{"compound": "CuAl7", "space_group": "R-3m", "system": "(11-20) surface, 4.3 Å film", "method": "LDA", "density of states within about 0.2 eV of the Fermi level [states/eV per atom]": 0.396}
{"compound": "ZrSiSe", "space_group": "P4/nmm", "system": "(100) surface, 9.0 Å film", "method": "MACE-MPA-0 (machine-learned potential)", "surface energy [J/m2]": 1.35}
{"compound": "SbI3F8", "space_group": "P-1", "method": "PBE+D3(BJ)", "formation energy [eV/atom]": -1.70}
{"compound": "TiMoGe2Si2", "space_group": "No. 22", "system": "(110) surface plane, 8.4 Å thick", "method": "LDA", "remark": "doubtful: it includes the strain energy of another functional's geometry", "surface energy [J/m2]": 2.24}
{"compound": "cubic AlN", "space_group": "No. 216", "system": "Si substitutional on N, substitution level 1/27", "method": "PBE", "substitution energy [eV]": 8.38}
{"compound": "TiCrC2", "space_group": "No. 166", "system": "(10-10) surface plane, 5.1 Å thick", "method": "PBE", "remark": "doubtful", "mean distance to the nearest neighbour [Å]": 1.905, "distance between the film's outermost nuclei [Å]": 4.521, "shortest distance between two atoms [Å]": 1.778}
{"compound": "SrFe2As2", "space_group": "No. 139", "method": "MACE-MPA-0 (machine-learned potential)", "volume [Å³/atom]": 18.0, "measured": "volume 19.04 Å³/atom (diffraction)"}
{"compound": "Ga2SbBi", "space_group": "I-42d", "system": "(110) surface, 8.9 Å film", "method": "PBE", "ionization energy [eV]": 4.31}